r2SCAN run on Ta2Si4CGe5 (P3m1, No. 156) (remark: doubtful: it relaxed to a cell whose proportions differ from the given one's by over 8%) finished: density of states within about 0.4 eV of the Fermi level = 0.519 states/eV per atom
PBEsol run on Pd2GeSi (P2_1/m, No. 11) finished: density of states within about 0.2 eV of the Fermi level = 0.288 states/eV per atom
HSE06@PBE run on GaAl2P3 (Imm2, No. 44) finished: calculated smallest direct gap = 2.627 eV
rev-vdW-DF2 run on CuSe2O5 (C2/c), +0.75% biaxial strain in the (010) plane (remark: not the ground state) finished: largest spin moment on one atom = 0.570 μB, energy relative to the unstrained cell = 0.061 meV/atom, mean in-plane stress, positive in tension = 0.325 GPa; vs lab value: CuSe2O5 (C2/c): ordered moment = 0.52 μB (for Cu, at 6 K, by neutron diffraction, on a single crystal)
MACE-MPA-0 (machine-learned potential) run on Mo3Ti (R-3m, No. 166) finished: elastic constant C44 = 105.2 GPa, Poisson's ratio (Hill average) = 0.346, longitudinal speed of sound in a polycrystal = 6.421 km/s, transverse speed of sound in a polycrystal = 3.112 km/s, elastic Debye temperature = 414.3 K
HSE06 run on bismuth orthotantalate (Pbcn, No. 60) finished: calculated smallest direct gap = 4.270 eV; vs lab value: BiTaO4 (P-1): band gap = 2.77 eV (powder, UV-visible diffuse reflectance)
PBEsol run on ZrHfSr2O6 (P4mm, No. 99) finished: energy of formation = -3.42 eV/atom
PBEsol run on Fe2CoNi2 (R-3m) finished: net moment = 1.57 μB/atom
GFN1-xTB (tight binding) run on PbSi7C4Ge4 (P3m1, No. 156), at 7.5 GPa finished: volume = 15.6 Å³/atom
PET-OMAD-S (machine-learned potential) run on olivine-type CdLiPO4, -1.5% uniaxial strain along [100] finished: energy relative to the unstrained cell = 0.572 meV/atom, uniaxial stress, positive in tension = -1.090 GPa
PW91+U run on cubic spinel Rh2CuO4, at 6 GPa finished: largest spin moment on one atom = 0.196 μB; vs lab value: Rh2CuO4 (I41/amd): ordered moment = 0.56 μB (for Cu, reduced by quantum fluctuations, at 4 K, by neutron diffraction, on a powder)
PET-OMAD-S (machine-learned potential) run on In3Ga2PSb4 (R3m) finished: bulk modulus = 46 GPa